Computed values

Compound, Symmetry, experiment, Functional, Result
AgYTe2, R-3m, -, r2SCAN meta-GGA, ΔHf -1.0 eV/atom
Cs2MgI2Br2, "Pnma, no. 62", -, r²SCAN+rVV10, ΔHf -1.7 eV/atom
Rb2AuGaCl6, "Fm-3m, no. 225", -, HSEsol, V/N 25 A^3/atom
Mg2ZrI6, "P-3m1, no. 164", -, r²SCAN+rVV10, calculated density 4.90 g/cm³; formation energy with respect to competing phases 74 meV/atom; cohesive energy of the solid 3.13 eV/atom
MnPd2F6, "Cmmm, no. 65", -, r²SCAN+U, magnetization M 0.0 μ_B/atom
CaPbCl4, "I41/amd, no. 141", -, DD-RSH-CAM with spin-orbit coupling, calculated bandgap 5.4 eV
CuPt-ordered In0.5Ga0.5As, "R3m, no. 160", -, r²SCAN+rVV10, ΔHf -0.4 eV/atom
KFe2S2, "I4/mmm, no. 139", -, r2SCAN meta-GGA, ΔHf -0.8 eV/atom
Ti2OF5, "I4/mmm, no. 139", -, r2SCAN meta-GGA, magnetization M 0.1 μ_B/atom
calcium thioaluminate, "I-4, no. 82", "CaAl2S4 (Fddd): band gap 4.63 eV (single crystal, 300 K, optical energy gap)", DD-RSH-CAM, calculated bandgap 5.9 eV
K6CrSbTe3, "P63mc, no. 186", -, r²SCANh, maximum atomic magnetic moment μ_max 3.58 Bohr magnetons; saturation magnetic polarisation Js 0.08 T
LiAsTeS, "P1, no. 1", -, r²SCAN+D4, V/N 24 A^3/atom